DFT results

Compound & Symmetry & Case & Functional & Remark & Result & experiment \\
\hline
Nb$_{3}$Co$_{4}$Al & P4/mmm, no. 123 & - & MACE-MPA-0 (machine-learned potential) & - & lowest zone-center optical phonon frequency (negative if imaginary) 107.0 cm-1 & - \\
C$_{7}$H$_{6}$Bi$_{2}$ & P2$_{1}$, no. 4 & - & LDA & doubtful & electron effective mass m* 2.26 m_e & - \\
barium lithium orthosilicate (Li$_{2}$BaSiO$_{4}$) & I$\bar{4}$2m, no. 121 & under biaxial strain of +1% in the (100) plane & HSE06 & - & calculated band-gap energy 6.34 eV & - \\
Ag$_{5}$Al$_{4}$ & P$\bar{1}$, no. 2 & - & EAM (force field) & - & mean atomic volume 16.9 Å^3/atom & - \\
Nb$_{2}$MnPd$_{9}$ & P4/mmm, no. 123 & - & PBEsol & - & polycrystalline transverse sound velocity 2.904 km s⁻¹; Θ$_{D}$ (elastic) 393.3 K & - \\
Ga$_{2}$Al$_{4}$P$_{3}$As$_{3}$ & P3m1, no. 156 & - & LDA & - & formation energy per atom -0.46 eV/atom & - \\
MnRu2Ga & R-3m & - & PBEsol & - & mean atomic volume 12.9 Å^3/atom & - \\
C$_{32}$H$_{22}$CuN$_{8}$O$_{4}$S$_{4}$ & P1, no. 1 & pressurized to 4 GPa & PET-OMat-S+D3(BJ) (machine-learned potential) & - & mean atomic volume 9.3 Å^3/atom & C32H22CuN8O4S4 (P1) at ambient pressure: volume 11.68 Å³/atom (293 K, diffraction) \\
Ti$_{7}$NbS$_{8}$ & P$\bar{6}$m2, no. 187 & - & GFN1-xTB (tight binding) & - & mean atomic volume 14.8 Å^3/atom & - \\
MgSn$_{3}$Zn$_{2}$O$_{6}$ & Cmm2, no. 35 & - & rev-vdW-DF2 & - & electron effective mass m* 0.67 m_e & - \\
CaCe$_{2}$O$_{4}$ & Fd$\bar{3}$m, no. 227 & - & HSE06 & - & largest local spin magnetic moment μ$_{spin}$ 0.972 μB & - \\
NaTlAu$_{2}$I$_{4}$ & I222, no. 23 & - & LDA & - & harmonic mean of the directional hole effective masses 0.756 m_e & - \\
KAuCl4 & P21/c & - & r2SCAN & - & electron effective mass m* 0.91 m_e & - \\
Sr6SiGeO2 & P4/mmm & - & HSE06 & without LO-TO splitting & highest phonon wavenumber at q = 0 (without LO–TO splitting) 384 cm-1 & - \\
Y$_{2}$Hf$_{2}$Rh$_{3}$ & R$\bar{3}$m, no. 166 & - & HSE06 & - & calculated band-gap energy 0.00 eV & - \\
Sc2Ni2Zn & Immm & - & PBEsol+SOC & - & near-Fermi-level density of states (DOS, window half-width ≈ 0.2 eV) 0.658 states/eV per atom & - \\
CdNi$_{2}$Al & P4/mmm, no. 123 & - & SevenNet-l3i5 (machine-learned potential) & - & mean atomic volume 13.7 Å^3/atom & - \\
triiron boride (Fe$_{3}$B) & I$\bar{4}$2m, no. 121 & under biaxial strain of -1.2% in the (100) plane & r2SCAN & - & near-Fermi-level density of states (DOS, window half-width ≈ 0.4 eV) 0.550 states/eV per atom; spin polarisation of the electronic states near the Fermi level -27.85 %; largest local spin magnetic moment μ$_{spin}$ 2.401 μB & - \\
C$_{4}$H$_{3}$N$_{3}$ & Pc, no. 7 & ε_[001] = +1.5%, uniaxial & HSE06+D3 & - & calculated band-gap energy 5.45 eV & - \\
Ge3STe2 & Cm & - & HSE06 & - & formation energy per atom -0.07 eV/atom & - \\
MgGeP2 & I-42d & +1% biaxial strain in the (001) plane & HSE06 & - & a 5.811 Å; lattice parameter c 10.47 Å; crystallographic density D$_{x}$ 2.986 g/cm³; mean nearest-neighbour distance 2.385 Å; minimum first-shell coordination distance d$_{min}$ of Ge 2.331 Å; maximum first-shell Ge–neighbour separation r$_{max}$ 2.331 Å & unstrained MgGeP2 (sphalerite, F-43m): density 2.92 g/cm³ (298 K, X-ray) \\
vanadium(II) selenide (VSe) & Cmcm, no. 63 & - & LDA+U & - & largest local spin magnetic moment μ$_{spin}$ 2.560 μB & - \\
C$_{3}$Te$_{2}$ & Cmce, no. 64 & - & HSE06+D3(BJ) & - & calculated E$_{g}$ (direct) 0.906 eV & - \\
NbW$_{6}$Al & R$\bar{3}$m, no. 166 & - & PET-OMat-S (machine-learned potential) & - & lowest zone-center optical phonon frequency (negative if imaginary) 101.9 cm-1 & - \\